First-principles data

PBE+D3(BJ) predicts that the (11-20) surface of ordered Ga0.5Al0.5N (#156) (7.9 Å slab) has an IP of 5.70 eV.
RPBE+D3(BJ) gives the (110) surface of zinc telluride (4.4 Å slab) an IP of 5.37 eV. In the lab, it shows an ionisation energy of 5.76 eV ((110) face).
PBEsol predicts that the (100) surface of ordered Hf0.5Zr0.5O2 (#59) (3.6 Å slab) has an IP of 6.13 eV.
HSE06@PBE predicts that a 2D sheet of 4H-tin disulfide (4-layer) (remark: doubtful) has an IP of 7.15 eV. Experimentally, SnS2 (P-3m1) has an ionisation energy of 6.44 eV (single crystal, 300 K, slight surface contamination, possible band bending, XPS).
PBE gives the (100) surface of InAl2P3 (#36) (12.0 Å slab) an IP of 5.72 eV.
HSE06 predicts that a 2D sheet of titanium trisulfide (#11) (2-layer) (remark: doubtful: the run may have ended in a false, metastable or unconverged electronic or spin state) has an IP of 5.84 eV.
revTPSS gives the (110) surface of NaSi2N3 (#36) (4.8 Å slab) an IP of 4.20 eV.
PBEsol predicts that the (110) surface of cadmium oxide (#216) (7.2 Å slab) has an IP of 5.82 eV.
PBE predicts that the (100) surface of BiSbSe3 (#62) (17.4 Å slab) has an IP of 5.32 eV.
PBE+D3(BJ) predicts that a sheet of Mg2CaCl6 (C2/m) (2 layers) has an IP of 8.12 eV.
r2SCAN gives the (11-20) surface of In3NAsSb (#156) (8.3 Å slab) an IP of 4.92 eV.
r2SCAN gives the (001) surface of ordered Hf0.5Ti0.5O2 (#12) (7.2 Å slab) an IP of 6.43 eV.
PBE gives the (010) surface of orthorhombic magnesium germanium nitride (#33) (10.0 Å slab) an IP of 5.48 eV.
r2SCAN predicts that the (100) surface of Si3GeSn2 (#44) (6.1-Å-thick slab passivated with hydrogen) has an IP of 4.67 eV.
PBE gives the (110) surface of antifluorite sodium selenide (9.7 Å slab) an IP of 4.60 eV.
PBEsol gives the (11-20) surface of KScO2 (#166) (6.4 Å slab) an IP of 4.01 eV.